Calculated properties

Experimentally, W (Im-3m) has a shear modulus of 160 GPa (298 K, annealed), a Young's modulus of 400 GPa (bcc), a C11 of 512.6 GPa (single crystal, 293 K, ultrasonic) and a C12 of 198 GPa (cubic, single crystal, 293 K). DFT-PBE predicts that tungsten has an average DOS within approximately ±0.2 eV of the Fermi level of 0.454 states/eV per atom, a mean magnitude of the group velocity on the Fermi surface of 8.259 10⁵ m/s, a GH of 151.8 GPa, an aggregate Young's modulus Y (VRH) of 391.0 GPa, an elastic constant C11 of 520.8 GPa and an elastic constant C12 of 199.7 GPa.
DFT (LDA) gives TiZrN₂ (P6̄m2) ((0001)-plane biaxial strain: +0.75%) an average DOS within approximately ±0.2 eV of the Fermi level of 0.258 states/eV per atom, an E_strain of 1.964 meV/atom and a mean in-plane stress σ∥ (positive = tensile) of 4.755 GPa.
revTPSS gives Bi2TiAlO6 (Fm-3m) (at 9 GPa) (remark: doubtful) an average DOS within approximately ±0.2 eV of the Fermi level of 0.323 states/eV per atom.
LDA (VWN) predicts that MoW₄ (Fmmm) ((100)-plane biaxial strain: -1.5%) has an average DOS within approximately ±0.2 eV of the Fermi level of 0.517 states/eV per atom.
DFT (LDA) predicts that Ni₄GeSi₃ (R3) ((101̄0)-plane biaxial strain: +3%) has an average DOS within approximately ±0.2 eV of the Fermi level of 0.398 states/eV per atom.
revPBE predicts that Fe₂Sc₂N₃Cl₃ (P6̄m2) (remark: not the ground state) has an average DOS within approximately ±0.2 eV of the Fermi level of 0.617 states/eV per atom, a degree of spin polarisation around EF of -72.31 % and a maximum spin magnetic moment on a single atom of 3.655 μB.
DFT-PBEsol gives NbCrS₄ (Cmmm) ((001)-plane biaxial strain: -1.5%) an average DOS within approximately ±0.2 eV of the Fermi level of 0.511 states/eV per atom, a degree of spin polarisation around EF of 21.79 %, a maximum spin magnetic moment on a single atom of 2.218 μB, an E_strain of 5.301 meV/atom and a mean in-plane stress σ∥ (positive = tensile) of -3.008 GPa.
DFT-PBE predicts that ZnHf₃ (Pmm2) has an average DOS within approximately ±0.2 eV of the Fermi level of 0.860 states/eV per atom and a mean magnitude of the group velocity on the Fermi surface of 2.128 10⁵ m/s.
DFT-r2SCAN gives Al₃P₂As (P3̄m1) (+3% (0001) biaxial strain, out-of-plane dimension fixed) an average DOS within approximately ±0.2 eV of the Fermi level of 0.310 states/eV per atom, an E_strain of 21.80 meV/atom and a mean in-plane stress σ∥ (positive = tensile) of 6.495 GPa.
DFT (LDA) gives SrSi2 (I4/mmm) an average DOS within approximately ±0.2 eV of the Fermi level of 0.440 states/eV per atom and a mean magnitude of the group velocity on the Fermi surface of 5.154 10⁵ m/s.
RPBE predicts that vanadium pentoxide (I4/mmm) has an average DOS within approximately ±0.2 eV of the Fermi level of 0.312 states/eV per atom.
DFT-PBEsol predicts that Ti₂ZrHfSi₄ (Pm) ((001)-plane biaxial strain: +0.5%) has an average DOS within approximately ±0.2 eV of the Fermi level of 0.296 states/eV per atom.
revTPSS gives B2 NiGa (Pm-3m) an average DOS within approximately ±0.2 eV of the Fermi level of 0.417 states/eV per atom and a mean magnitude of the group velocity on the Fermi surface of 7.453 10⁵ m/s.
Measurements on CoMnGe (P63/mmc) find an ordered moment of 2.4 μB (hexagonal Ni2In-type, for Mn, NMR). DFT-PBEsol predicts that CoMnGe (P6₃/mmc) has an average DOS within approximately ±0.2 eV of the Fermi level of 0.760 states/eV per atom, a degree of spin polarisation around EF of -7.03 % and a maximum spin magnetic moment on a single atom of 2.449 μB.
DFT-PBE predicts that NbRuBa₂O₆ (P4/mmm) (+2.4% (110) biaxial strain, out-of-plane dimension fixed) has an average DOS within approximately ±0.2 eV of the Fermi level of 0.264 states/eV per atom, an E_strain of 15.70 meV/atom and a mean in-plane stress σ∥ (positive = tensile) of 7.716 GPa.
GFN1-xTB (tight binding) gives CSi₇ (R3) (uniaxial [112̄0] strain of -1%) an average DOS within approximately ±0.2 eV of the Fermi level of 0.148 states/eV per atom, an E_strain of 0.675 meV/atom and a uniaxial stress (tension positive) of -1.168 GPa.
r2SCAN+rVV10 predicts that Re₂SeTe₃ (P3m1) has an average DOS within approximately ±0.2 eV of the Fermi level of 0.454 states/eV per atom, a degree of spin polarisation around EF of 66.50 % and a maximum spin magnetic moment on a single atom of 1.013 μB.
LAK predicts that WLu₂Te₆ (R3̄) (P = 1.5 GPa) has an average DOS within approximately ±0.2 eV of the Fermi level of 0.478 states/eV per atom.
DFT-PBEsol gives Sn₂Ge₅C (P3m1) an average DOS within approximately ±0.2 eV of the Fermi level of 0.253 states/eV per atom.
DFT-PBEsol gives WPF (P6̄m2) an average DOS within approximately ±0.2 eV of the Fermi level of 0.909 states/eV per atom.
DFT-PBEsol predicts that CuZrSi₂ (P4/nmm) (-3% (001) biaxial strain, out-of-plane dimension fixed) has an average DOS within approximately ±0.2 eV of the Fermi level of 0.368 states/eV per atom, an E_strain of 32.55 meV/atom and a mean in-plane stress σ∥ (positive = tensile) of -12.33 GPa.
WC predicts that PtNiCoFe (P4/mmm) (at the lattice parameters of FePdNiPt) has an average DOS within approximately ±0.2 eV of the Fermi level of 0.875 states/eV per atom, a degree of spin polarisation around EF of -61.13 % and a maximum spin magnetic moment on a single atom of 2.960 μB.
DFT-PBE gives Au3CuSn4 (P2/m) an average DOS within approximately ±0.2 eV of the Fermi level of 0.353 states/eV per atom.
DFT-PBE gives Pd₂CoFe (Fm3̄m) (at the lattice parameters of FeCoNi₂) an average DOS within approximately ±0.2 eV of the Fermi level of 1.387 states/eV per atom, a mean magnitude of the group velocity on the Fermi surface of 2.616 10⁵ m/s, a degree of spin polarisation around EF of -56.85 % and a maximum spin magnetic moment on a single atom of 2.722 μB.
Experimentally, WN (phase not stated) has a Young's modulus of 390 GPa (single crystal). DFT-PBEsol predicts that hexagonal tungsten mononitride (P6̄m2) has an average DOS within approximately ±0.2 eV of the Fermi level of 0.496 states/eV per atom, a mean magnitude of the group velocity on the Fermi surface of 7.238 10⁵ m/s, a GH of 181.7 GPa, an aggregate Young's modulus Y (VRH) of 474.4 GPa, an elastic constant C11 of 688.0 GPa and an elastic constant C12 of 205.7 GPa.
DFT-PBEsol predicts that Ge₂V₂Te₅ (P3̄m1) (remark: doubtful) has an average DOS within approximately ±0.2 eV of the Fermi level of 0.833 states/eV per atom.
DFT-r2SCAN gives L12 YAl3 (Pm-3m) an average DOS within approximately ±0.2 eV of the Fermi level of 0.286 states/eV per atom, a GH of 68.90 GPa, an aggregate Young's modulus Y (VRH) of 161.2 GPa, an elastic constant C11 of 171.1 GPa, an elastic constant C12 of 36.65 GPa and an elastic constant C44 of 70.04 GPa.
DFT-PBEsol predicts that WC (Cmcm) has an average DOS within approximately ±0.2 eV of the Fermi level of 0.423 states/eV per atom and a mean magnitude of the group velocity on the Fermi surface of 7.132 10⁵ m/s.
DFT-r2SCAN predicts that CsCl-type RuV (+2% (001) biaxial strain, out-of-plane dimension fixed) has an average DOS within approximately ±0.2 eV of the Fermi level of 1.624 states/eV per atom, a mean magnitude of the group velocity on the Fermi surface of 2.954 10⁵ m/s, an E_strain of 18.53 meV/atom and a mean in-plane stress σ∥ (positive = tensile) of 10.59 GPa.
DFT-r2SCAN predicts that NiPd (R-3m) has an average DOS within approximately ±0.2 eV of the Fermi level of 0.557 states/eV per atom, a mean magnitude of the group velocity on the Fermi surface of 5.041 10⁵ m/s, a degree of spin polarisation around EF of -48.59 % and a maximum spin magnetic moment on a single atom of 1.006 μB.
TPSS predicts that Ag₂Co (P3̄m1) (remark: not the ground state) has an average DOS within approximately ±0.2 eV of the Fermi level of 0.708 states/eV per atom, a mean magnitude of the group velocity on the Fermi surface of 4.533 10⁵ m/s, a degree of spin polarisation around EF of -60.71 % and a maximum spin magnetic moment on a single atom of 1.796 μB.
DFT-PBE gives Ga2NP (P3m1) (on the lattice of Ga2NAs) an average DOS within approximately ±0.2 eV of the Fermi level of 0.101 states/eV per atom.